When a nanosheet of molybdenum vanadium sulfide (MoVS4) is calculated with r2SCAN+SOC, the workfunction is 6.13 eV. When the (10-11) surface of U2PN2 (P-3m1) (11.6 Å film) is calculated with DFT-PBEsol, the workfunction is 2.24 eV. We ran r2SCAN+D3(BJ)-ATM+SOC on the (0001) surface of D024 TiPt3 (P63/mmc) (15.7 Å film) and found that its workfunction is 5.31 eV. In experiments on TiPt3 (Pm-3m), the work function is 5.02 eV (single crystal, (111) face, ultraviolet photoelectron spectroscopy). We ran optB86b-vdW on the (100) surface plane of manganese boride (Mn2B) (I4/mcm) (10.0-Å-thick slab) (remark: doubtful) and found that its workfunction is 3.86 eV. We ran DFT-PBEsol on the (10-10) surface plane of titanium niobium carbide (TiNb2C) (P63/mmc) (8.0-Å-thick slab) and found that its workfunction is 3.55 eV. When the (100) surface plane of intermetallic VWRu (P4/nmm) (4.5-Å-thick slab) is calculated with DFT-r2SCAN (remark: doubtful), the workfunction is 4.05 eV. When a (110) film of TiRh8 (about 11 Å thick ({100} on the underlying cubic axes)) is calculated with vdW-DF2, the workfunction is 4.89 eV. We ran DFT-PBEsol on a (100) slab of LaIrGeN (film thickness ~10 Å, plane indexed on the ordered lattice, Ru replacing the outermost Ir atoms) and found that its workfunction is 3.58 eV.